First-principles data

hafnium ruthenium oxide Hf$_{31}$RuO$_{64}$ (Cm) | HSE06 | computed E$_{gap}$ with SO coupling: 2.38 eV
hafnium tin oxide Hf$_3$Sn$_2$O$_8$ (Pc), substitutional N on the O site | the study of a defect (r2SCAN+rVV10, against HSE06's band edges) | defect formation energy at mid-gap under the most favorable growth conditions: 2.02 eV
CuBe4BTe6 (C222) | r2SCAN+rVV10 | ρ: 5.49 g/cm^3 | cohesive energy (E$_{coh}$): 3.67 eV per atom
chromium aluminum carbide CrAl$_3$C$_3$ (P6$_3$/mmc), compare: mixture | LDA | DFT-LDA bandgap E$_g$: 0.47 eV
cerium thorium carbide CeTh$_3$C$_4$ (P4/mmm), (110) surface plane | r2SCAN+rVV10 | WF: 2.9 eV
MnC₂H₃PO₆·2H₂O (P2₁/c, monoclinic) | r2SCAN+U+rVV10 (remark: the magnetic order is undecided) | net magnetic moment μ: 0.0 μB per atom
LuAlO3 (P21/m), (10-1) surface | r2SCAN | E$_{surf}$: 1.5 J/m2
AlLaCaSiN$_4$ (P2$_1$) | HSE06 | cell volume per atom: 13 Å³ per atom
(11-24) OsLaSiH$_2$ surface (P6$_3$/mmc) | PBEsol | E$_{surf}$: 1.4 J/m2
yttrium platinum telluride Y$_2$PtTe$_2$ (Pnma) | r2SCAN+rVV10 | modulus of elasticity in shear: 26 GPa | Young modulus: 70 GPa
In$_4$Se$_3$ (tetraindium triselenide) (R-3m) | r2SCAN+rVV10 | modulus of elasticity in shear: 18 GPa | Young modulus: 49 GPa [expt.: In4Se3 (Pnnm): Young's modulus 47 GPa (ultrasonic pulse-echo)]
lithium chromium fluoride Li$_4$Cr$_5$F$_{30}$ (P-1) | r2SCAN+U+rVV10 | ΔE$_f$: -2.5 eV per atom